Simulation summary

Formula, Space group, Theory, Remark, Result, measured
Sr2UN3Br, "P4/nmm, #129", HSE06, -, theoretical least direct gap 2.40 eV, -
CsCl-type RbI, Pm-3m, HSE06, -, theoretical least direct gap 4.83 eV, "RbI (rocksalt, Fm-3m): band gap = 6.1 eV"
potassium cadmium tin sulfide K2CdSnS4, "C2, #5", r2SCAN, -, theoretical least direct gap 2.41 eV, -
ordered CuPSe0.5S0.5, "P2_1, #4", HSE06, -, theoretical least direct gap 1.51 eV, -
yttrium copper scandium telluride YCu2ScTe4, "P3m1, #156", HSE06+D3, -, theoretical least direct gap 1.50 eV; density 6.20 g/cm³, -
SrS2, I4/mcm, r2SCAN, -, theoretical least direct gap 2.46 eV, -
defect chalcopyrite mercury gallium sulfide, -, r2SCAN, -, theoretical least direct gap 2.03 eV, "smallest direct gap = 2.84 eV (thiogallate, 300 K, optical)"
Mg6COF6, Fm-3m, HSE06, -, theoretical least direct gap 2.70 eV, -
lithium barium chloride LiBaCl3, "R-3c, #167", HSE06, -, theoretical least direct gap 6.32 eV, -
CaZnPCl, "P6_3mc, #186", HSE06, -, theoretical least direct gap 3.00 eV; density 3.10 g/cm³; energy above competing phases 102 meV/atom, -
PbCO3, R3m, HSE06, -, theoretical least direct gap 4.95 eV, PbCO3 (Pnma): band gap = 4.4 eV
strontium gallium niobium oxide Sr2GaNbO6, "I4/m, #87", r²SCANh, -, theoretical least direct gap 4.80 eV; density 5.92 g/cm³, "band gap = 3.8 eV (powder, diffuse reflectance)"
TaI2OF5, "Cm, #8", HSE06, -, theoretical least direct gap 2.60 eV, -
H20Si17O7F14, "P1, #1", HSE06, -, theoretical least direct gap 4.75 eV, -
ordered Sn2.5Si0.5O6P, "P2_1, #4", HSE06, -, theoretical least direct gap 4.02 eV, -
KTlAl2Te4, Cc, HSE06, -, theoretical least direct gap 2.40 eV; theoretical band gap with spin-orbit coupling 2.09 eV, -
SmBi(AsO4)2, "I-4, #82", HSE06, 4f levels left out, theoretical least direct gap 5.44 eV, -
Na3La3Sn2S8, R3m, HSE06, -, theoretical least direct gap 1.33 eV, -
AgMoO2(AsO4), Pca21, r²SCANh, -, theoretical least direct gap 2.63 eV; density 4.94 g/cm³, -
Ag3TeI, "Pmm2, #25", PBE, -, theoretical least direct gap 0.31 eV, -
NaZnAs, Pnma, HSE06, -, theoretical least direct gap 1.22 eV, -
BiCuSeCl2, "Cmcm, #63", HSE06, -, theoretical least direct gap 1.70 eV, "BiCuSeCl2 (Pnma): band gap = 1.33 eV (powder, 300 K, diffuse reflectance)"
cesium triiodogermanate, "Cmc2_1, #36", r²SCAN+rVV10, -, theoretical least direct gap 0.89 eV, CsGeI3 (R3m): band gap = 1.6 eV
PbSb2O6-type calcium metaantimonate, -, HSE06, -, theoretical least direct gap 5.25 eV; theoretical band gap with spin-orbit coupling 4.89 eV; density 5.23 g/cm³; energy above competing phases -98 meV/atom, band gap = 3.6 eV (layered structure)
cadmium phosphorus triselenide, "P-31m, #162", HSE06, -, theoretical least direct gap 2.21 eV, -
ClO2, P-1, HSE06, -, theoretical least direct gap 1.17 eV, -
potassium copper sulfide KCu3S2, "P-6m2, #187", HSE06, -, theoretical least direct gap 1.75 eV; density 4.07 g/cm³, "KCu3S2 (CsAg3S2 type, C2/m): density = 4.46 g/cm³ (X-ray density, X-ray diffraction); KCu3S2 (C2/m): band gap = 1.46 eV (powder, UV-vis absorption)"
K2SrZn2O4, C2/m, HSE06, -, theoretical least direct gap 3.56 eV, -
manganese bromide Mn3Br8, "C2/m, #12", HSE06, -, theoretical least direct gap 1.02 eV, -
In2S3, Imm2, HSE06, -, theoretical least direct gap 1.96 eV; density 3.96 g/cm³; energy above competing phases 26 meV/atom, "In2S3 (β, I41/amd): smallest direct gap = 2.03 eV (300 K, optical), density = 4.61 g/cm³"
UOBr4, "I4/m, #87", HSE06, -, theoretical least direct gap 2.33 eV, -
sodium metatantalate, "R3m, #160", HSE06, -, theoretical least direct gap 4.76 eV, "NaTaO3 (perovskite, Pnma): band gap = 4.0 eV (powder, solid-state synthesis at 850 °C)"